First-principles data

TiGe (P4/mmm)
functional: DFT (r2SCAN)
volume: 15.7 Å³/atom

tetragonal Fe$_{3}$GeO$_{4}$ (#121)
functional: DFT (r2SCAN)
remark: not the ground state
density: 4.941 g/cm³
mean distance to the nearest neighbour: 1.994 Å
lattice constant a: 4.619 Å
lattice constant c: 9.581 Å
mean distance from the Fe site to its 4 nearest neighbours: 1.960 Å

YTa4Mn5 (P4/mmm)
functional: DFT (r2SCAN)
magnetic moment: 0.44 μB/atom

cubic SrIn$_{3}$ (#221)
functional: WC
remark: doubtful
density of states within about 0.2 eV of the Fermi level: 0.519 states/eV per atom
mean Fermi velocity: 8.048 10⁵ m/s

rhombohedral InTlF$_{6}$ (#148), on the lattice of BiTlF6
functional: DFT-PBEsol
remark: doubtful: it relaxed to a cell whose proportions differ from the given one's by over 8%
calculated smallest direct gap: 2.294 eV

WAg (Pm-3m), at 3 GPa
functional: r2SCAN+SOC
density of states within about 0.2 eV of the Fermi level: 1.164 states/eV per atom
mean Fermi velocity: 3.651 10⁵ m/s

orthorhombic AgHgSI (#51), +2.4% biaxial strain in the (001) plane
functional: evGW0@r2SCAN
calculated smallest direct gap: 2.670 eV

tetragonal ordered Mg$_{0.25}$Cd$_{0.75}$Te (#115), on the lattice of MgZn3Te4
functional: DFT (LDA)
electron effective mass: 0.11 m_e

monoclinic Si$_{2}$H$_{2}$Cl$_{4}$ (#14), +1.5% uniaxial strain along [001], other dimensions held
functional: DFT (LDA)
remark: doubtful
hole mass (harmonic mean over directions): 6.576 m_e

rhombohedral B$_{2}$AsBi (#160), -2% uniaxial strain along [11-20]
functional: DFT (r2SCAN)
energy relative to the unstrained cell: 4.729 meV/atom
uniaxial stress, positive in tension: -4.522 GPa

tetragonal Sr$_{2}$NbO$_{4}$ (#139)
functional: hybrid DFT (HSE06)
bulk modulus: 145 GPa

tetragonal BaZnCd$_{6}$ (#123)
functional: PET-MAD-S 1.6 (machine-learned potential)
volume: 25.6 Å³/atom

cubic NbNi$_{2}$Si (#225)
functional: DFT (LDA)
density of states within about 0.2 eV of the Fermi level: 0.502 states/eV per atom
mean Fermi velocity: 4.713 10⁵ m/s

tetragonal AgAl$_{2}$S$_{4}$ (#111), +0.5% biaxial strain in the (001) plane
functional: optB88-vdW
calculated band gap: 0.00 eV

orthorhombic ordered Ag$_{2}$In$_{0.5}$Ga$_{0.5}$ (#63)
functional: hybrid DFT (HSE06)
volume: 18.4 Å³/atom

Sn2HfS6, sheet, on the lattice of Sn2PtS6
functional: hybrid DFT (HSE06)
calculated band gap: 2.00 eV

HfPdGa (P-62m)
functional: hybrid DFT (HSE06)
remark: doubtful
density of states within about 0.2 eV of the Fermi level: 0.218 states/eV per atom

rhombohedral Al$_{2}$B$_{2}$N$_{3}$As (#160)
functional: DFT (r2SCAN)
volume: 10.2 Å³/atom

triclinic C$_{6}$H$_{4}$F$_{4}$Br$_{2}$As$_{2}$ (#2)
functional: rVV10
hole mass (harmonic mean over directions): 1.747 m_e
shear modulus (Hill average): 4.55 GPa
Young's modulus (Hill average): 11.98 GPa
Poisson's ratio (Hill average): 0.317

tetragonal CaCu$_{2}$GeS$_{4}$ (#121)
functional: DFT-PBEsol
volume: 20.1 Å³/atom

orthorhombic Tl$_{2}$PdSe$_{2}$ (#71)
functional: PET-OMAD-S (machine-learned potential)
shear modulus (Hill average): 8.11 GPa
Young's modulus (Hill average): 22.57 GPa
Poisson's ratio (Hill average): 0.391
longitudinal speed of sound in a polycrystal: 2.259 km/s
transverse speed of sound in a polycrystal: 0.956 km/s
elastic Debye temperature: 109.8 K

cubic SiCl$_{4}$ (silicon tetrachloride) (#217), at 0.5 GPa
functional: HSE06+D3
lattice constant a: 6.888 Å
density: 1.727 g/cm³
mean distance to the nearest neighbour: 2.013 Å
shortest distance from Cl to its first shell of neighbours: 2.013 Å
longest distance from Cl to its first shell of neighbours: 2.013 Å
change in volume: -10.96 %
experimental value: SiCl4 (phase not stated) at ambient pressure: density 1.9 g/cm³ (176 K)

tetragonal Ta$_{2}$NbAl$_{5}$ (#139)
functional: PET-OMAD-S (machine-learned potential)
shear modulus (Hill average): 77.14 GPa
Young's modulus (Hill average): 194.1 GPa
elastic constant C11: 198.7 GPa
elastic constant C12: 132.7 GPa
elastic constant C13: 76.58 GPa
elastic constant C33: 236.2 GPa

CsAgAu2Se2 (C2/m)
functional: MS1
hole mass (harmonic mean over directions): 0.531 m_e

Heusler LuNi$_{2}$Sn
functional: rSCAN
volume: 16.0 Å³/atom
experimental value: volume 15.97 Å³/atom (diffraction)

cubic Ba$_{2}$FePtO$_{6}$ (#225)
functional: hybrid DFT (HSE06)
calculated band gap: 0.00 eV

cubic USb (uranium antimonide) (#225)
functional: hybrid DFT (HSE06)
formation energy: -1.03 eV/atom
experimental value: formation enthalpy -138.1 kJ/mol (298.15 K, National Bureau of Standards selected thermochemical value)

orthorhombic PbCuPt$_{2}$O$_{6}$ (#65)
functional: PBEsol+SOC
magnetic moment: 0.05 μB/atom

fluorite-type americium dioxide, +2.25% biaxial strain in the (001) plane
functional: hybrid DFT (HSE06)
magnetic moment: 1.67 μB/atom

rhombohedral Li$_{3}$CuCl$_{4}$ (#160)
functional: WC
elastic constant C13: 24.71 GPa
elastic constant C33: 46.34 GPa
elastic constant C44: 5.31 GPa
Poisson's ratio (Hill average): 0.404
longitudinal speed of sound in a polycrystal: 4.257 km/s
transverse speed of sound in a polycrystal: 1.709 km/s

tetragonal FeIr$_{8}$ (#139), +2% biaxial strain in the (001) plane
functional: DFT (r2SCAN)
lattice constant a: 8.281 Å
lattice constant c: 3.763 Å
density: 20.51 g/cm³
mean distance to the nearest neighbour: 2.703 Å
shortest distance from Ir to its first shell of neighbours: 2.700 Å
longest distance from Ir to its first shell of neighbours: 2.771 Å

tetragonal ordered MnSn$_{0.5}$Ge$_{0.5}$ (#107), +1% biaxial strain in the (001) plane
functional: HISS
remark: doubtful: the cells may be in different spin or electronic states, so their differences needn't come from the stated change
density of states within about 0.2 eV of the Fermi level: 0.130 states/eV per atom
energy relative to the unstrained cell: -25.57 meV/atom
mean in-plane stress, positive in tension: -0.471 GPa